Calculated properties

r²SCAN+D3(BJ) run on rhombohedral antimony telluride (space group R-3m, no. 166), -1% equibiaxial strain in (0001) finished: strain energy = 1.626 meV/atom, average in-plane stress (tensile positive) = -0.790 GPa
GW (G0W0 from PBE) run on GaP (space group R-3m) finished: calculated VBM–CBM gap = 1.29 eV; vs measured: GaP (phase not stated): band gap = 2.26 eV (near room temperature)
r2SCAN meta-GGA run on HfZrSn2Se8 (space group C2) finished: conduction-band effective mass = 0.61 m0
PET-OMat-S (machine-learned potential) run on orthorhombic AuCdSn8 (space group C222, no. 21) finished: heat of formation = 0.00 eV atom⁻¹
DFT (PBEsol) run on rutile tin dioxide, +0.75% uniaxial strain parallel to [100] finished: strain energy = 0.218 meV/atom, axial stress under uniaxial loading (tensile positive) = 0.819 GPa
EAM (force field) run on orthorhombic PtPd (space group Imma, no. 74) finished: V/N = 14.7 Å³ per atom
RPBE run on orthorhombic ordered PbHf0.5Ti0.5O3 (space group Pmm2, no. 25), +1.5% uniaxial deformation along [010], cell otherwise fixed finished: calculated direct band gap = 2.421 eV
DFT (PBE) run on Pb2BiNbO6 (space group Amm2), +1% uniaxial strain along [001] finished: strain energy = -0.064 meV/atom, axial stress under uniaxial loading (tensile positive) = 0.138 GPa
r2SCAN meta-GGA run on orthorhombic Ge2ZrSiO6 (space group Amm2, no. 38) finished: heat of formation = -2.32 eV atom⁻¹
MACE-MPA-0+D3(BJ) (machine-learned potential) run on monoclinic GeSiN2O (space group Cc, no. 9) finished: V/N = 12.9 Å³ per atom
DFT (PBE) run on orthorhombic silicon carbide (space group Pmm2, no. 25), +2.4% equibiaxial strain in (010) finished: V/N = 11.1 Å³ per atom; vs measured: unstrained SiC (24-layer polytype, R3m): volume = 10.37 Å³/atom (diffraction)
EAM (force field) run on W2Al (space group P42/mnm), -0.5% biaxial strain in the (110) plane finished: strain energy = 1.099 meV/atom, average in-plane stress (tensile positive) = -2.144 GPa
HSE06@PBE run on orthorhombic ordered Mg0.5Zn0.5Te0.25Se0.75 (space group Fmm2, no. 42), -0.75% equibiaxial strain in (001) finished: calculated direct band gap = 2.389 eV
MACE-MPA-0 (machine-learned potential) run on monoclinic PdNi2ZnSb4 (space group P2/m, no. 10), (100) in-plane biaxial strain of +3%, no out-of-plane cell relaxation finished: strain energy = 20.29 meV/atom, average in-plane stress (tensile positive) = 5.004 GPa
PET-OMat-S (machine-learned potential) run on trigonal ordered Sc0.5In0.5N (space group P-3m1, no. 164) finished: elastic stiffness constant C44 = 95.78 GPa
DFT (PBEsol) run on rhombohedral ordered Hf0.5Ti0.5S2 (space group R-3m, no. 166) finished: density ρ = 5.807 g/cm^3, average nearest-neighbour interatomic distance = 2.469 Å, unit-cell parameter a = 4.590 Å, unit-cell parameter c = 16.68 Å, average S-site bond length (first coordination sphere) = 2.804 Å
DFT (PBEsol) run on rhombohedral Mg2Mn3AlSe8 (space group R-3m, no. 166) finished: V/N = 21.9 Å³ per atom
DFT (PBE) run on HgPtAs (space group P4/nmm), at 1.5 GPa finished: V/N = 19.2 Å³ per atom
r2SCAN meta-GGA run on V5B2Si (space group I4/mcm), +1.6% biaxial strain in the (100) plane finished: V/N = 11.4 Å³ per atom; vs measured: unstrained V5B2Si (I4/mcm): volume = 11.38 Å³/atom (diffraction)
PBE+D3 run on monoclinic NaAgCuF4 (space group Pc, no. 7) finished: total magnetic moment per atom = 0.14 μ_B/atom
PET-OMAD-S (machine-learned potential) run on monoclinic ordered Ga1.5Al0.5O3 (space group Cm, no. 8), -3.6% uniaxial strain parallel to [010] finished: V/N = 10.2 Å³ per atom
DFT (PBEsol) run on GeGa2Te4, 2D sheet finished: average nearest-neighbour interatomic distance = 2.761 Å, out-of-plane distance between the outermost atoms = 10.08 Å, unit-cell parameter a = 4.005 Å, mean Ga-site bond distance (CN = 6) = 2.839 Å
PBEsol+SOC run on HfTaNi2 (space group P4/mmm) finished: total DOS at the Fermi energy = 0.962 states/eV per atom, average Fermi velocity = 3.422 10⁵ m/s
DFT (PBE) run on orthorhombic In7N2P3As2 (space group Imm2, no. 44) finished: heat of formation = -0.04 eV atom⁻¹